First-principles data

* SrB<sub>4</sub>O<sub>7</sub> (#31): DFT-HSE06 theoretical direct band gap 9.56 eV, theoretical energy gap including spin-orbit interaction 9.18 eV, calculated density 4.02 g/cm3, E<sub>compound</sub> − E<sub>competing</sub> phases -6 meV/atom [measured: optical gap 10.33 eV (orthorhombic Pmn21, optical absorption edge), density 4 g/cm³]
* CaTaN<sub>2</sub> (#166): r2SCAN+DMFT at 600 K with no U on the anions, paramagnetic, from the conductivity under 0.5 eV ħω_p (DMFT, σ(ω) integrated from 0 to 0.5 eV) 5.06 eV
* trirutile Cr<sub>2</sub>TeO<sub>6</sub>, temperature: 300, mass of: Te, mass: 52.0: Boltzmann equation in r2SCAN+U, with Te's mass set to 52 (remark: without scattering by spins) average lattice thermal conductivity at room temperature (BTE, r2SCAN+U) with the atomic mass of one element changed 50.90 W/mK, κ<sub>L</sub> along the highest-κ<sub>L</sub> direction with one element's mass modified (BTE, r²SCAN+U, 300 K) 64.24 W/mK, κ<sub>lat</sub> along the lowest-conductivity axis (T = 300 K, BTE, r²SCAN+U, mass of one atomic species changed) 44.23 W/mK, lattice thermal conductivity anisotropy ratio κ<sub>max</sub>/κ<sub>min</sub> at room temperature (BTE, r2SCAN+U, one element's mass changed) 1.45, directionally averaged lattice thermal conductivity of the isotopically pure crystal at room temperature from the Boltzmann transport equation using r²SCAN+U, with an altered atomic mass for one element 52.07 W/mK, lattice thermal conductivity along the a axis at room temperature from the Boltzmann transport equation using r²SCAN+U, with the mass of one element altered 44.23 W/mK
* NaSrSnNbO<sub>6</sub> (#216): HSEsol (remark: without LO-TO splitting) maximum zone-center phonon frequency (no LO-TO splitting) 926 cm^-1
* NdBi3O4Cl4 (Pmm2): DFT-HSE06 heat of formation -1.74 eV per atom
* Ca<sub>4</sub>SiAs (#107): r2SCAN+rVV10 (remark: the magnetic order is undecided) maximum atomic magnetic moment μ<sub>max</sub> 0.11 μ_B, μ_0M_s 0.07 T, unsigned degree of spin polarisation at E<sub>F</sub> 35 %
* Cu<sub>2</sub>BeGeS<sub>4</sub> (#121), gap: HSE06, wavelength: 589, thickness: 500: r2SCAN with independent particles and HSE06's gap, at long wavelengths static refractive index in the independent-particle approximation 2.609, static birefringence Δn (IPA) 0.134
* GeSi7 (P-43m): DFT-r2SCAN electronic contribution to the dielectric constant 12.04, lowest zone-center optical phonon frequency 129 cm^-1, highest zone-centre vibrational frequency including the LO shift 507 cm^-1
* SmBi<sub>3</sub>S<sub>6</sub> (#11): r2SCAN+rVV10 modulus of rigidity (G) 20 GPa, Young's modulus 52 GPa
* TiTaN (#129), spin-orbit: if heavy: Ziman's formula (on r2SCAN's electron-phonon coupling, with PBEsol's spin-orbit correction) relative temperature coefficient of the electron-phonon resistivity, d(ln ρ)/dT, at room temperature 0.418 % per K
* Cu<sub>2</sub>ZnSiTeSe<sub>3</sub> (#1), temperature: 300: r2SCAN+rVV10 κ<sub>ph</sub> ∥ c (300 K, BTE, r2SCAN) 5.13 W/mK
* Ga(IO3)3 (P63): DFT-HSE06 theoretical direct band gap 4.96 eV, theoretical energy gap including spin-orbit interaction 4.84 eV [measured: optical gap 3.94 eV (at an unstated temperature, by optical measurement)]
* Ni<sub>4</sub>(PO<sub>4</sub>)<sub>3</sub> (#122): r2SCAN+U (remark: the magnetic order is undecided) net magnetization 0.37 μ_B/atom
* CaZr(BO<sub>3</sub>)<sub>2</sub> (#148), wavelength: 589: HSE06 with independent particles, at long wavelengths HSE06 independent-particle refractive index in the long-wavelength limit 1.74, static-limit birefringence Δn(0) at the HSE06 independent-particle level 0.067
* Sc<sub>5</sub>SeS<sub>4</sub> (#166), (10-17) surface: DFT-r2SCAN work function φ 3.09 eV
* ZnBe<sub>3</sub>Se<sub>4</sub> (#215): Boltzmann equation in r2SCAN max-to-min anisotropy ratio of the phonon thermal conductivity at room temperature from r²SCAN BTE calculations 1.00, lowest principal lattice thermal conductivity at room temperature from the phonon Boltzmann equation with r2SCAN force constants 28.82 W/mK, mode-averaged phonon linewidth normalized by frequency at room temperature with the r2SCAN meta-GGA 0.5 %, orientation-averaged phonon thermal conductivity at room temperature from r²SCAN Boltzmann transport calculations 28.82 W/mK
* MgCu2 (P63/mmc): DFT-r2SCAN calculated density 5.97 g/cm3, E<sub>compound</sub> − E<sub>competing</sub> phases -54 meV/atom, cohesive energy of the solid 3.29 eV per atom, DOS at E<sub>F</sub> 0.34 per eV per atom [measured: MgCu2 (Fd-3m): density 5.76 g/cm³ (single crystal, 298 K)]
* Ca<sub>2</sub>InTaO<sub>6</sub> (#14): DFT-r2SCAN calculated density 6.28 g/cm3, E<sub>compound</sub> − E<sub>competing</sub> phases -12 meV/atom, cohesive energy of the solid 6.14 eV per atom
* Sc<sub>5</sub>SbTe<sub>4</sub> (#87), (110) surface: DFT-r2SCAN work function φ 3.20 eV
* HgZn2Se3 (Cc): DFT-HSE06 theoretical direct band gap 1.44 eV
* HgZnS2 (R3m): DFT-r2SCAN κ<sub>L</sub> along the highest-κ direction at room temperature (r2SCAN, BTE) 2.00 W/mK, lattice thermal conductivity enhancement on isotopic purification at room temperature (r2SCAN) 1.44 %
* YPtIn<sub>4</sub> (#63): DFT-r2SCAN atomic volume 23.0 Å³/atom
* Ag<sub>2</sub>SiS<sub>3</sub> (#9): DFT-HSE06 theoretical VBM–CBM gap 2.50 eV
* BiZnO<sub>3</sub> (#146): strained cells' levels (r2SCAN, without spin-orbit coupling) valence-band deformation potential 1.6 eV
* CuPt-ordered GaAlAs<sub>2</sub>: AMSET without the carriers' screening of phonons (r2SCAN's bands fitted to HSE06's, with spin-orbit coupling) AMSET thermopower at n = 10¹⁹ cm⁻³ and T = 900 K -280 uV/K, electron POP scattering rate at 900 K (undoped crystal) 32.6 per ps, fraction of electron scattering due to polar phonons in the pure crystal at 900 K 85 %, electrical conductivity at an electron concentration of 10¹⁹ cm⁻³ and 900 K (AMSET) 246 S/cm
* Zr3SiO8 (I-42m): DFT-HSE06 theoretical VBM–CBM gap 5.70 eV
* HfTiZnN (#63): DFT-r2SCAN heat of formation -1.18 eV per atom
* BaPo (Fm-3m): perturbation theory (r2SCAN) high-frequency dielectric constant ε<sub>∞</sub> used in the AMSET calculation 6.1
* Ag2WS4 (I-42m): DD-r2SCANH with spin-orbit coupling E<sub>g</sub>^dir − E<sub>g</sub> (DD-r2SCANH) 0.37 eV
* orthorhombic perovskite SrHfO<sub>3</sub> (#62): r2SCAN+rVV10 heat of formation -3.71 eV per atom [measured: formation enthalpy -1784 kJ/mol (298 K, Kubaschewski's thermochemical tables)]
* MgV<sub>2</sub>O<sub>4</sub> (#88), temperature: 300: Boltzmann equation in r2SCAN+U r2SCAN+U average phonon linewidth-to-frequency ratio at room temperature 0.8 %, fraction of the lattice thermal conductivity from wave-like tunneling at room temperature in r2SCAN with a Hubbard U correction 1.2 %
* YPd<sub>5</sub>As (#123): DFT-r2SCAN calculated density 9.71 g/cm3, E<sub>compound</sub> − E<sub>competing</sub> phases -11 meV/atom, DOS at E<sub>F</sub> 0.31 per eV per atom